First-principles data

- β-Si3N4 (P6_3/m), ε_biax = -2.25% in the (10-10) plane: GFN1-xTB (tight binding) volume per atom 11.0 Å3/atom; vs measured: unstrained Si3N4 (P63/m): volume 10.39 Å³/atom (150 K, diffraction)
- As2 Cl2 Co2 Ni1 (Cm), +2.25% shear, axes [010] and [001]: GGA-PBEsol electronic DOS in a window of about ±0.4 eV centered on the Fermi energy 0.527 states/eV per atom, strain energy per atom 0.906 meV atom⁻¹, shear stress τ 0.821 GPa